Computed values

platinum molybdenum telluride (PtMo3Te8) [Pmm2, orthorhombic], biaxially strained by -0.75% in the (010) plane; rVV10; mean density of states in a window of roughly ±0.4 eV centred on EF: 0.382 states/eV per atom; E_strained − E_unstrained: 1.032 meV per atom; average in-plane normal stress (+ tensile, − compressive): -0.812 GPa
copper zinc sulfide (CuZnS2) [P-4m2, tetragonal]; r2SCAN; mean atomic volume: 18.4 Å^3/atom
NiPS3 [C2/m, monoclinic], +3.6% shear, axes [010] and [001]; rev-vdW-DF2; largest on-site spin moment: 1.036 μB; E_strained − E_unstrained: 0.929 meV per atom; shearing stress (τ): 0.450 GPa [experiment: unstrained NiPS3 (C2/m): ordered moment = 1.05 μB (for Ni, by neutron diffraction)]
scandium tantalum oxide (ScTaO4) [P-4m2, tetragonal]; optB88-vdW; calculated energy band gap: 2.62 eV
CSi11 [C2, monoclinic]; HSE06@PBE; calculated energy band gap: 0.97 eV
tin silicide (Sn3Si5) [C2/c, monoclinic], [100] axis strained uniaxially by -1.2%; GFN1-xTB (tight binding); mean atomic volume: 25.4 Å^3/atom
HgMgSeTe [R3m, rhombohedral]; SevenNet-0 (machine-learned potential); ΔEf: -0.59 eV/atom
Hf3Pd intermetallic [P63/mmc, hexagonal], at 5 gigapascals; PBE; mean atomic volume: 19.4 Å^3/atom
copper aluminum oxide (CuAlO2) [P3m1, trigonal]; PBE; ΔEf: -1.63 eV/atom
GaIn5Se4Te2, 2D sheet, in-plane εxx = εyy = +3%; LAK (remark: doubtful); ionisation energy: 6.02 eV
AsNb2P [Imm2, orthorhombic]; MACE-MPA-0 (machine-learned potential); bulk modulus: 197 GPa
indium gallium aluminum nitride (InGa2Al2N5) [R3m, rhombohedral]; mBJ; calculated energy band gap: 1.90 eV
Mn5Si3-type Nb5Si3; PET-OMAD-S (machine-learned potential); ΔEf: -0.66 eV/atom [experiment: Nb5Si3 (tetragonal, I4/mcm): formation enthalpy = -451.9 kJ/mol (298 K)]
hafnium tin oxide (HfSnO4) [P-3m1, trigonal], biaxially strained by +1% in the (0001) plane; GW (G0W0 from PBE); calculated energy band gap: 3.51 eV
sodium manganese oxide (Na5MnO5) [C2/c, monoclinic], nonmagnetic calculation; r2SCAN (remark: doubtful: it includes the strain energy of another functional's geometry); total energy relative to the ferromagnetically initialized calculation: 1412 meV per Mn atom
Cr2Tl intermetallic [I4/mmm, tetragonal]; SevenNet-0 (machine-learned potential); shear modulus (VRH average): 22.64 GPa; VRH-averaged elastic modulus E: 63.66 GPa; elastic stiffness c11: 189.8 GPa; elastic stiffness c12: 128.5 GPa; elastic stiffness c13: 85.75 GPa; elastic stiffness c33: 109.9 GPa
GeSi3O8 [Immm]; LDA; mean atomic volume: 8.1 Å^3/atom
silver chloride (AgCl) [P63mc, hexagonal]; PBEsol (remark: doubtful); static relative permittivity: 6.8 [experiment: AgCl (Fm-3m): static permittivity = 11.2 (298 K)]
Ag2Br5Cs2I [Fmm2, orthorhombic]; PBE (remark: without LO-TO splitting); highest Γ-point phonon frequency: 215 cm⁻¹
AsInSTe2, 2D sheet; PET-OMAD-S (machine-learned potential); lowest zone-centre optic mode frequency (negative when imaginary): -49.74 cm⁻¹
Se [P3121, trigonal], biaxially strained by +1% in the (0001) plane; r²SCAN+D3(BJ) (remark: doubtful: it relaxed to a cell whose proportions differ from the given one's by over 8%); E_strained − E_unstrained: 0.026 meV per atom; average in-plane normal stress (+ tensile, − compressive): 0.197 GPa
W3MoSe8 [P-6m2], -2% biaxial strain in the (0001) plane; GFN1-xTB (tight binding); mean atomic volume: 18.4 Å^3/atom
CdMgSSe [Pmm2, orthorhombic], [010] axis strained uniaxially by +1%; HSE06@PBE; calculated smallest direct gap: 2.542 eV
BaSnO2, sheet; MACE-MPA-0 (machine-learned potential); average two-dimensional elastic modulus E2D: 28.46 N/m